Simulation summary

Task: estimate the PET-OMat-S (machine-learned potential) result for gallium antimonide-I.
Answer: Voigt–Reuss–Hill shear modulus 30.31 GPa, Young's modulus (Voigt–Reuss–Hill average) 74.43 GPa, c11 74.32 GPa, c12 31.20 GPa, c44 38.08 GPa and Poisson's ratio (Voigt–Reuss–Hill average) 0.228
Measurements on GaSb (F-43m) find a shear modulus of 34.2 GPa (isotropic average of measured elastic constants), a Young's modulus of 88 GPa (zincblende, isotropic polycrystal average), a C11 of 88.87 GPa (single crystal, 293 K, ultrasonic), a C12 of 40.3 GPa (at 298 K, from ultrasonic wave velocities), a C44 of 43.2 GPa (300 K) and a Poisson's ratio of 0.3 (sphalerite).

Q: What does SevenNet-l3i5 (machine-learned potential) give for Si2TeS3 (No. 5)?
A: The Voigt–Reuss–Hill shear modulus is 14.60 GPa, the Young's modulus (Voigt–Reuss–Hill average) is 35.86 GPa, the highest Gamma-point phonon wavenumber of the calculated cell is 477.9 cm⁻¹, the mixing enthalpy with respect to I-42d SiS2 and I-42d SiTe2 is 25.82 meV atom⁻¹, the Poisson's ratio (Voigt–Reuss–Hill average) is 0.228 and the longitudinal wave speed c_L in a polycrystal is 3.753 km s⁻¹.

Task: estimate the PET-OMat-S+D3(BJ) (machine-learned potential) result for Zn5S2Te3 (No. 160).
Answer: Voigt–Reuss–Hill shear modulus 24.15 GPa, Young's modulus (Voigt–Reuss–Hill average) 63.16 GPa, c11 93.13 GPa, c12 37.21 GPa, c13 31.66 GPa and c33 105.9 GPa

Q: What does PET-OMAD-S (machine-learned potential) give for SrMgCuSb2 (No. 156)?
A: The Voigt–Reuss–Hill shear modulus is 13.85 GPa, the Young's modulus (Voigt–Reuss–Hill average) is 37.72 GPa, the c11 is 63.59 GPa, the c12 is 40.42 GPa, the c13 is 32.98 GPa and the c33 is 67.92 GPa.

Q: What does PET-OMAD-S (machine-learned potential) give for K5Ca2Bi3 (No. 139)?
A: The Voigt–Reuss–Hill shear modulus is 9.72 GPa, the Young's modulus (Voigt–Reuss–Hill average) is 24.25 GPa, the c11 is 28.69 GPa, the c12 is 11.09 GPa, the c13 is 9.78 GPa and the c33 is 25.67 GPa.

Q: What does MACE-MPA-0+D3(BJ) (machine-learned potential) give for LiO4I (No. 88) (remark: doubtful: it relaxed to a cell whose proportions differ from the given one's by over 8%)?
A: The Voigt–Reuss–Hill shear modulus is 13.68 GPa, the Young's modulus (Voigt–Reuss–Hill average) is 35.01 GPa, the c11 is 69.41 GPa, the c12 is 32.30 GPa, the c13 is 20.21 GPa and the c33 is 19.32 GPa.

Task: estimate the EAM (force field) result for NiCu4 (No. 166).
Answer: Voigt–Reuss–Hill shear modulus 55.18 GPa, Young's modulus (Voigt–Reuss–Hill average) 146.9 GPa, c11 240.0 GPa, c12 106.4 GPa, c13 86.04 GPa and c33 270.0 GPa

Task: estimate the SevenNet-l3i5 (machine-learned potential) result for Na2ZnGeO4 (No. 12).
Answer: Voigt–Reuss–Hill shear modulus 56.19 GPa, Young's modulus (Voigt–Reuss–Hill average) 143.9 GPa, Poisson's ratio (Voigt–Reuss–Hill average) 0.281, longitudinal wave speed c_L in a polycrystal 6.235 km s⁻¹, transverse elastic wave velocity in the polycrystal 3.442 km s⁻¹ and θ_D^el 515.7 K

Task: estimate the PBEsol result for GaAlPSb (No. 156).
Answer: Voigt–Reuss–Hill shear modulus 32.44 GPa, Young's modulus (Voigt–Reuss–Hill average) 82.93 GPa, c11 103.9 GPa, c12 43.15 GPa, c13 31.55 GPa and c33 143.1 GPa

Q: What does CHGNet 0.3.0 (machine-learned potential) give for Hf2CN (No. 123)?
A: The Voigt–Reuss–Hill shear modulus is 75.60 GPa, the Young's modulus (Voigt–Reuss–Hill average) is 208.5 GPa, the mixing enthalpy with respect to Fm-3m HfC and Fm-3m HfN is -71.84 meV atom⁻¹, the Poisson's ratio (Voigt–Reuss–Hill average) is 0.379, the longitudinal wave speed c_L in a polycrystal is 5.430 km s⁻¹ and the transverse elastic wave velocity in the polycrystal is 2.398 km s⁻¹.

Task: estimate the r²SCAN result for palladium sulfide (PdS) (No. 131).
Answer: Voigt–Reuss–Hill shear modulus 21.46 GPa, Young's modulus (Voigt–Reuss–Hill average) 60.51 GPa, c11 159.2 GPa, c12 48.00 GPa, c13 102.6 GPa and c33 246.8 GPa

Q: What does MEAM (force field) give for L12 Ni3Pd (No. 221)?
A: The Voigt–Reuss–Hill shear modulus is 78.47 GPa, the Young's modulus (Voigt–Reuss–Hill average) is 206.5 GPa, the highest Gamma-point phonon wavenumber of the calculated cell is 278.5 cm⁻¹, the ΔE_mix vs. Fm-3m Ni and Fm-3m Pd is 18.16 meV atom⁻¹, the Poisson's ratio (Voigt–Reuss–Hill average) is 0.316 and the longitudinal wave speed c_L in a polycrystal is 5.487 km s⁻¹.